First-principles data

## tin hafnium oxide (SnHfO₄) (P4̄2₁m), -3% axial strain in the [110] direction
HSE06@PBE results
calculated band-gap energy: 4.56 eV

## RbCsGe₂Cl₆ (Pm), -1.6% axial strain in the [100] direction
DFT (PBEsol) results
calculated band-gap energy: 3.56 eV

## K₂SiO₃ (C2/c), fixed K₂CO₃ cell
HSEsol results
calculated band-gap energy: 4.34 eV

## HgBi₂ intermetallic (P2₁/c), fixed RhBi₂ cell
DFT (PBE) results
calculated band-gap energy: 0.00 eV

## gallium aluminum nitride (GaAlN₂) (Cm)
PBE0@PBE results
calculated band-gap energy: 4.98 eV

## chalcopyrite AgGaS2 (I-42d), started as Cc
DFT (PBE) results
calculated band-gap energy: 0.93 eV
expt.: band gap 2.7 eV

## Pb3SnTi2O9 (Cmmm), at 3 GPa
r2SCAN meta-GGA results
calculated band-gap energy: 2.72 eV

## MnGa₄ intermetallic (Im3̄m), (001) biaxial strain, ε = +1.2%
DFT (PBEsol) results
calculated band-gap energy: 0.00 eV
expt.: unstrained MnGa4 (Im-3m): band gap 0 eV (a metal, no gap)

## Hg (P6/mmm)
optB88-vdW results
calculated band-gap energy: 0.00 eV
expt.: Hg (solid): band gap 0 eV (a metal, no gap)

## LaScO3 (P3m1)
DFT (PBEsol) results
calculated band-gap energy: 3.43 eV
expt.: LaScO3 (Pnma): band gap 6.0 eV (onset of optical conductivity)

## cesium lithium lead chloride (CsLiPb₂Cl₆) (P4/mmm)
HSE06@PBE results
calculated band-gap energy: 2.96 eV

## indium sulfide (InS), freestanding sheet
DFT (PBEsol) results
calculated band-gap energy: 1.90 eV

## ZrSiO₄ (P3̄m1)
HSE06 hybrid DFT results
calculated band-gap energy: 5.34 eV
expt.: ZrSiO4 (amorphous): band gap 6.0 eV

## Mo₂SSe₃ (P3̄m1), (0001) biaxial strain, ε = +1.6%
HSE06@PBE results
calculated band-gap energy: 0.87 eV

## zirconium molybdenum sulfide (ZrMoS₄) (P6̄m2)
GFN1-xTB (tight binding) results
remark: doubtful: it relaxed to a cell whose proportions differ from the given one's by over 8%
calculated band-gap energy: 0.48 eV

## Bi2Te3, sheet
r²SCAN+D3(BJ) results
calculated band-gap energy: 1.30 eV

## Ga3PAs2 (P3m1)
GW (G0W0@PBE) results
calculated band-gap energy: 1.33 eV

## rock salt CuI
LDA (VWN) results
calculated band-gap energy: 0.00 eV
expt.: CuI (sphalerite, F-43m): band gap 3.06 eV (298 K)

## GeSiO₄ (Cmmm)
HSE06 hybrid DFT results
calculated band-gap energy: 5.09 eV

## zinc lead oxide (ZnPb₃O₄) (P4mm), uniaxially strained by +1% along [100], zero transverse strain
HSE06@PBE results
calculated band-gap energy: 2.40 eV

## titanium vanadium oxide (TiV₃O₈) (Cm), (001) biaxial strain, ε = -3.6%
rSCAN results
calculated band-gap energy: 0.00 eV

## niobium vanadium silicide (NbV₂Si₆) (C222), pressurized to 2 GPa
DFT (PBE) results
calculated band-gap energy: 0.00 eV

## NaBi intermetallic (P4/mmm), pressurized to 0.5 GPa
r2SCAN meta-GGA results
calculated band-gap energy: 0.00 eV
expt.: NaBi (P4/mmm) at ambient pressure: band gap 0 eV (a metal, no gap)

## indium gallium aluminum oxide (In₂GaAlO₆) (Cm)
DFT-LDA results
calculated band-gap energy: 1.79 eV